First-principles data

crystal & space group & system & theory & calculated bandgap [eV] & measured \\
\hline
demicheleite-(Br) (bismuth sulfide bromide) & Pnma, orthorhombic & -1.5% biaxial strain parallel to (100) & HSE06@PBE & 2.61 & unstrained BiSBr (Pnma): optical gap 1.96 eV (optical absorption) \\
orthorhombic TeMoSe6 & Pmm2, orthorhombic & - & GGA-PBE & 0.00 & - \\
orthorhombic PdS2 & Pbca & - & optB88-vdW & 0.00 & band gap 0.7 eV \\
Al3PAs2 & P3m1 & +1.5% shear strain between [11-20] and [0001] & GW (G0W0 from PBE) & 1.95 & - \\
hexagonal CrNiAs & P-62m, hexagonal & - & GGA-PBEsol & 0.00 & - \\
orthorhombic BaSrZrHfO6 & Pmmm, orthorhombic & at a pressure of 5 GPa & PBE0@PBE & 6.02 & - \\
monoclinic GaAlN2 & Cm, monoclinic & +2% equibiaxial strain in (010), other strain components zero & GGA-PBE & 2.44 & - \\
hexagonal boron nitride & - & -1.2% biaxial strain parallel to (0001) & non-SCC DFTB+LJ (tight binding) & 3.48 & unstrained BN (hexagonal, P63/mmc): band gap 6.4 eV (approximate) \\
hexagonal MoTaN2 & P-6m2, hexagonal & - & rSCAN & 0.00 & - \\
monoclinic In2Sb2AlP5 & Cm, monoclinic & constrained to the In2Ga2AlP5 lattice & GGA-PBE & 0.00 & - \\
tetragonal WMoO6 & P4mm, tetragonal & - & GGA-PBEsol & 0.15 & - \\
TaSbO5 & I4mm & at 7.5 GPa & HSE06@PBE & 3.80 & - \\